Calculations on Sc<sub>4</sub>In<sub>3</sub>N<sub>7</sub> in I4/mmm, no. 139 (I4/mmm configuration, 57% heteroatomic pairs) with HSE06 yield a calculated smallest valence-to-conduction band gap at the same k-point of 1.696 eV and an energy difference ΔE with respect to the I4mm ordered configuration of 14.21 meV/atom.
Calculations on α-AgGaO2 in R-3m (+1.6% uniaxial strain along [0001]) with DSH yield a calculated smallest valence-to-conduction band gap at the same k-point of 3.664 eV. As measured, unstrained AgGaO2 (Pna21) has a band gap of 2.19 eV (powder).
With HSE06, we obtain for RbLi3In4H4 in Pm a calculated smallest valence-to-conduction band gap at the same k-point of 0.667 eV.
Calculations on niobium trisulfide-I (-0.8% equibiaxial strain in (001)) with PBEsol yield a calculated smallest valence-to-conduction band gap at the same k-point of 0.651 eV. In the lab, unstrained NbS3 (type II, P21/m) shows a band gap of 0.38 eV (Peierls (CDW) gap 2Δ, below the Peierls transition, resistivity).
With HSE06, we obtain for Pb<sub>3</sub>Sn<sub>2</sub>CdTe<sub>6</sub> in C2/m, no. 12 a calculated smallest valence-to-conduction band gap at the same k-point of 0.918 eV.
Calculations on C<sub>2</sub>HCl<sub>5</sub> in Pnma, no. 62 (at p = 1.5 GPa) with HSE06+D3(BJ) yield a calculated smallest valence-to-conduction band gap at the same k-point of 5.946 eV and an orientationally averaged effective hole mass (harmonic average) of 2.605 m0.
Calculations on B<sub>4</sub>PAsSb<sub>2</sub> in Amm2, no. 38 with r2SCAN0 yield a calculated smallest valence-to-conduction band gap at the same k-point of 2.049 eV.
With rev-vdW-DF2, we obtain for WS<sub>2</sub> (tungsten disulfide) in P-6m2, no. 187 (at p = 3 GPa) a calculated smallest valence-to-conduction band gap at the same k-point of 1.949 eV. As measured, WS2 (P63/mmc) has a smallest direct gap of 1.97 eV (roughly, as the A exciton's energy, at an unstated temperature, by spectroscopic ellipsometry, on exfoliated multilayer flakes).
Calculations on Kr (krypton) in P6<sub>3</sub>/mmc, no. 194 (at p = 8 GPa) with HSEsol yield a calculated smallest valence-to-conduction band gap at the same k-point of 9.043 eV and an orientationally averaged effective hole mass (harmonic average) of 1.033 m0. In experiments on Kr (solid, Fm-3m) at ambient pressure, the band gap is 11.6 eV (single crystal).
Calculations on MoO<sub>3</sub> (molybdenum trioxide) in Cmcm, no. 63 with r2SCAN+rVV10 yield a calculated smallest valence-to-conduction band gap at the same k-point of 1.208 eV. As measured, MoO3 (orthorhombic alpha-MoO3, Pnma) has a smallest direct gap of 3.2 eV (nanostructure, diffuse reflectance spectroscopy).
Calculations on delafossite copper scandium oxide in R-3m, no. 166 with r2SCAN yield a calculated smallest valence-to-conduction band gap at the same k-point of 2.466 eV. When CuScO2 (R-3m) is measured, the optical gap is 3.88 eV (3-layer polytype, powder, UV-vis absorption spectra).
With evGW0@PBEsol, we obtain for BaCdAsF in P4/nmm, no. 129 (+1.5% uniaxial strain parallel to [001]) a calculated smallest valence-to-conduction band gap at the same k-point of 1.702 eV.
With r2SCAN, we obtain for fergusonite yttrium niobate (-1.5% equibiaxial strain in (010)) a calculated smallest valence-to-conduction band gap at the same k-point of 4.312 eV. As measured, unstrained YNbO4 (C2/c) has a band gap of 4.1 eV (powder, absorption edge and luminescence excitation).
With HSE12, we obtain for C<sub>18</sub>Br<sub>2</sub>F<sub>10</sub>N<sub>2</sub>S<sub>2</sub> in P2<sub>1</sub>/c, no. 14 a calculated smallest valence-to-conduction band gap at the same k-point of 3.487 eV.
Calculations on C4H8N10O8 in P-1 with HSE06+D3(BJ) yield a calculated smallest valence-to-conduction band gap at the same k-point of 3.811 eV.
With HSE06, we obtain for B<sub>2</sub>AsSb in R3m, no. 160 (keeping the B<sub>2</sub>PSb lattice) a calculated smallest valence-to-conduction band gap at the same k-point of 2.201 eV.
Calculations on BaZrO<sub>3</sub> (barium zirconate) in Pm-3m, no. 221 (keeping the BaNpO<sub>3</sub> lattice) with HSE06 yield a calculated smallest valence-to-conduction band gap at the same k-point of 4.650 eV. As measured, unstrained BaZrO3 (cubic perovskite, Pm-3m) has a smallest direct gap of 5.3 eV (Γ-Γ).
Calculations on tetragonal BaCu<sub>2</sub>S<sub>2</sub> with PBE0 yield a calculated smallest valence-to-conduction band gap at the same k-point of 1.539 eV. Experimentally, BaCu2S2 (α, Pnma) has a band gap of 2.3 eV.
With r2SCAN, we obtain for Hg<sub>3</sub>Zn<sub>5</sub>S<sub>6</sub>Se<sub>2</sub> in P3m1, no. 156 a calculated smallest valence-to-conduction band gap at the same k-point of 0.255 eV.
With sX-LDA, we obtain for Mo<sub>3</sub>S<sub>5</sub>Se in R3, no. 146 a calculated smallest valence-to-conduction band gap at the same k-point of 0.921 eV.
Calculations on MgHg<sub>2</sub>STe<sub>2</sub> in Cm, no. 8 (at p = 0.5 GPa) with HSE06 yield a calculated smallest valence-to-conduction band gap at the same k-point of 0.871 eV.
With WC, we obtain for BiInSe<sub>3</sub> in R3m, no. 160 a calculated smallest valence-to-conduction band gap at the same k-point of 0.905 eV.
With r2SCAN+D3(BJ), we obtain for AuC<sub>2</sub>N<sub>3</sub> in Cmcm, no. 63 a calculated smallest valence-to-conduction band gap at the same k-point of 2.527 eV.
With r2SCAN50, we obtain for CaZnSiGeN<sub>4</sub> in I-4, no. 82 (+1% equibiaxial strain in (001)) a calculated smallest valence-to-conduction band gap at the same k-point of 6.864 eV.